DFT results

compound & space group & system & method & theoretical band gap [eV] & expt. \\
\hline
Hg$_2$CdS$_3$ & Cc, No. 9 & - & HSE & 0.92 & - \\
digallium pentatelluride & I4/m, No. 87 & uniaxial [001] strain of -1.2% & HSE & 1.66 & Ga2Te5 (I4/m): smallest direct gap = 1.36 eV (film, optical absorption corrected for scattering) \\